First-principles data

In experiments on CuAlO2 (R-3m), the bulk modulus is 200 GPa (high-pressure X-ray diffraction). According to r²SCAN+U+rVV10, 2H-CuAlO2 (P63/mmc) has a compression modulus of 189 GPa. According to Meep, on r²SCAN+rVV10 with the gap of HSE06, wurtzite MgTe (P63mc) has a wire-grid PER at 193 nm of 24.8 dB and a wire grid polarizer transmission (193 nm) of 30 %.